Simulation summary

crystal & symmetry & functional & volume [Å³/atom] & measured \\
\hline
iron & No. 139 & PBEsol & 10 & Fe (Im-3m): volume = 11.76 Å³/atom (298 K, diffraction) \\